Computed values

Crystal & Space group & Method & Remark & Result & expt. \\
\hline
EuZnGaSi5As2 & P-3m1 & r2SCAN & the magnetic order is undecided & maximum magnetic moment on an individual atom 6.84 Bohr magnetons; saturation magnetisation μ_0M_s 0.38 T; E(lowest non-FM order) − E(FM) 0.0 meV per magnetic atom & - \\
orthorhombic copper metagermanate & No. 51 & r2SCAN & - & maximum magnetic moment on an individual atom 0.69 Bohr magnetons; saturation magnetisation μ_0M_s 0.00 T; E(lowest non-FM order) − E(FM) -26 meV per magnetic atom & - \\
monoclinic Ni₄VO₄(PO₄)F₂ & No. 14 & r2SCAN & - & maximum magnetic moment on an individual atom 1.66 Bohr magnetons; saturation magnetisation μ_0M_s 0.00 T; E(lowest non-FM order) − E(FM) -10 meV per magnetic atom & - \\
rhombohedral ZrNb₃V₇Mo & No. 160 & r2SCAN & - & maximum magnetic moment on an individual atom 0.08 Bohr magnetons; saturation magnetisation μ_0M_s 0.04 T; unsigned degree of spin polarisation at EF 6 % & - \\
monoclinic Na₂NiSnO₄ & No. 10 & r2SCAN+U & - & maximum magnetic moment on an individual atom 1.70 Bohr magnetons; saturation magnetisation μ_0M_s 0.00 T; E(lowest non-FM order) − E(FM) -3 meV per magnetic atom & - \\
trigonal YCrTeO₆ & No. 163 & r2SCAN+U & - & maximum magnetic moment on an individual atom 2.42 Bohr magnetons; saturation magnetisation μ_0M_s 0.00 T; E(lowest non-FM order) − E(FM) -5 meV per magnetic atom & - \\
monoclinic FeCoSi₂ & No. 11 & r2SCAN & - & maximum magnetic moment on an individual atom 1.71 Bohr magnetons; saturation magnetisation μ_0M_s 0.00 T; unsigned degree of spin polarisation at EF 0.00 %; E(lowest non-FM order) − E(FM) -43 meV per magnetic atom & - \\
orthorhombic TaVP₄ & No. 26 & r2SCAN & the magnetic order is undecided & maximum magnetic moment on an individual atom 0.92 Bohr magnetons; saturation magnetisation μ_0M_s 0.13 T; unsigned degree of spin polarisation at EF 26 %; E(lowest non-FM order) − E(FM) 1 meV per magnetic atom & - \\
cubic V₃B₇O₁₃I & No. 219 & r2SCAN+U & the magnetic order is undecided & maximum magnetic moment on an individual atom 2.27 Bohr magnetons; saturation magnetisation μ_0M_s 0.46 T; E(lowest non-FM order) − E(FM) 0.0 meV per magnetic atom & - \\
cubic Fe₂CoNi & No. 225 & r2SCAN & - & maximum magnetic moment on an individual atom 3.13 Bohr magnetons; saturation magnetisation μ_0M_s 2.24 T; unsigned degree of spin polarisation at EF 79 %; E(lowest non-FM order) − E(FM) 166 meV per magnetic atom & - \\
tetragonal RuVO₄ & No. 113 & r2SCAN & - & maximum magnetic moment on an individual atom 0.44 Bohr magnetons; saturation magnetisation μ_0M_s 0.00 T; unsigned degree of spin polarisation at EF 0.00 % & - \\
tetragonal Ca₂Y₄Zn₃ & No. 139 & r2SCAN & - & maximum magnetic moment on an individual atom 0.17 Bohr magnetons; saturation magnetisation μ_0M_s 0.00 T; unsigned degree of spin polarisation at EF 0.00 %; E(lowest non-FM order) − E(FM) -24 meV per magnetic atom & - \\
CuMo2O7 & C2 & r2SCAN & - & maximum magnetic moment on an individual atom 0.62 Bohr magnetons; saturation magnetisation μ_0M_s 0.00 T; E(lowest non-FM order) − E(FM) -27 meV per magnetic atom & - \\
orthorhombic Ba₆Gd₂Te₃O₁₈ & No. 71 & r2SCAN & the magnetic order is undecided & maximum magnetic moment on an individual atom 6.83 Bohr magnetons; saturation magnetisation μ_0M_s 0.00 T; E(lowest non-FM order) − E(FM) 0.0 meV per magnetic atom & - \\
monoclinic Ba₄SrFeW₂O₁₂ & No. 10 & r2SCAN+U & - & maximum magnetic moment on an individual atom 3.52 Bohr magnetons; saturation magnetisation μ_0M_s 0.00 T; E(lowest non-FM order) − E(FM) -5 meV per magnetic atom & - \\
CsVSe2 & C2/c & r2SCAN & the magnetic order is undecided & maximum magnetic moment on an individual atom 1.85 Bohr magnetons; saturation magnetisation μ_0M_s 0.18 T; E(lowest non-FM order) − E(FM) 0.0 meV per magnetic atom & - \\
tetragonal MnNi₂ & No. 141 & r2SCAN & the magnetic order is undecided & maximum magnetic moment on an individual atom 3.56 Bohr magnetons; saturation magnetisation μ_0M_s 1.65 T; unsigned degree of spin polarisation at EF 35 %; E(lowest non-FM order) − E(FM) 2 meV per magnetic atom & - \\
HfTi2 & P6/mmm & r2SCAN & - & maximum magnetic moment on an individual atom 0.71 Bohr magnetons; saturation magnetisation μ_0M_s 0.00 T; unsigned degree of spin polarisation at EF 0.00 %; E(lowest non-FM order) − E(FM) -15 meV per magnetic atom & - \\
monoclinic Re₃CoOs & No. 11 & r2SCAN & the magnetic order is undecided & maximum magnetic moment on an individual atom 0.94 Bohr magnetons; saturation magnetisation μ_0M_s 0.13 T; unsigned degree of spin polarisation at EF 7 %; E(lowest non-FM order) − E(FM) 2 meV per magnetic atom & - \\
rhombohedral TbFe₆Ge₄ & No. 166 & r2SCAN & 4f moments left out & maximum magnetic moment on an individual atom 2.76 Bohr magnetons; saturation magnetisation μ_0M_s 0.00 T; unsigned degree of spin polarisation at EF 0.00 %; E(lowest non-FM order) − E(FM) -16 meV per magnetic atom & - \\
W2O3 & R-3c & r2SCAN+U & - & maximum magnetic moment on an individual atom 1.60 Bohr magnetons; saturation magnetisation μ_0M_s 1.13 T & - \\
monoclinic TiNb₃Te₃I₅ & No. 8 & r2SCAN+rVV10 & - & maximum magnetic moment on an individual atom 1.13 Bohr magnetons; saturation magnetisation μ_0M_s 0.00 T & - \\
monoclinic La₂Co₂Al & No. 15 & r2SCAN & - & maximum magnetic moment on an individual atom 1.08 Bohr magnetons; saturation magnetisation μ_0M_s 0.00 T; unsigned degree of spin polarisation at EF 0.00 %; E(lowest non-FM order) − E(FM) -10.4 meV per magnetic atom & - \\
triclinic TaFe₂Ru₉Ga₂Al₄ & No. 2 & r2SCAN & - & maximum magnetic moment on an individual atom 3.03 Bohr magnetons; saturation magnetisation μ_0M_s 0.00 T; unsigned degree of spin polarisation at EF 0.00 %; E(lowest non-FM order) − E(FM) -22 meV per magnetic atom & - \\
orthorhombic WMo₂O₆ & No. 60 & r2SCAN+U & - & maximum magnetic moment on an individual atom 1.71 Bohr magnetons; saturation magnetisation μ_0M_s 0.00 T; E(lowest non-FM order) − E(FM) -51 meV per magnetic atom & - \\
InVO3 & P63mc & r2SCAN+U & the magnetic order is undecided & maximum magnetic moment on an individual atom 1.51 Bohr magnetons; saturation magnetisation μ_0M_s 0.39 T; E(lowest non-FM order) − E(FM) -1 meV per magnetic atom & - \\
monoclinic MnPdPt₂O₆ & No. 10 & r2SCAN+U & - & maximum magnetic moment on an individual atom 4.25 Bohr magnetons; saturation magnetisation μ_0M_s 0.00 T; E(lowest non-FM order) − E(FM) -19 meV per magnetic atom & - \\
VCr3B8 & Cm & r2SCAN & - & maximum magnetic moment on an individual atom 0.90 Bohr magnetons; saturation magnetisation μ_0M_s 0.00 T; unsigned degree of spin polarisation at EF 0.00 % & - \\
trigonal Li₂Ca₆Sc₄O₁₁ & No. 164 & r2SCAN & the magnetic order is undecided & maximum magnetic moment on an individual atom 0.26 Bohr magnetons; saturation magnetisation μ_0M_s 0.06 T; unsigned degree of spin polarisation at EF 38 %; E(lowest non-FM order) − E(FM) 0.0 meV per magnetic atom & - \\
CaCu2O3 & Pmma & r2SCAN+U & - & maximum magnetic moment on an individual atom 0.63 Bohr magnetons; saturation magnetisation μ_0M_s 0.00 T; E(lowest non-FM order) − E(FM) -138.5 meV per magnetic atom & CaCu2O3 (Pmmn): ordered moment = 0.2 μB (for Cu) \\
Ca3Zn2V3O12 & I41/acd & r2SCAN+U & the magnetic order is undecided & maximum magnetic moment on an individual atom 0.74 Bohr magnetons; saturation magnetisation μ_0M_s 0.05 T; E(lowest non-FM order) − E(FM) 0.0 meV per magnetic atom & - \\
monoclinic Cu₂MnSnO₄ & No. 10 & r2SCAN+U & - & maximum magnetic moment on an individual atom 4.26 Bohr magnetons; saturation magnetisation μ_0M_s 0.00 T; E(lowest non-FM order) − E(FM) -5 meV per magnetic atom & - \\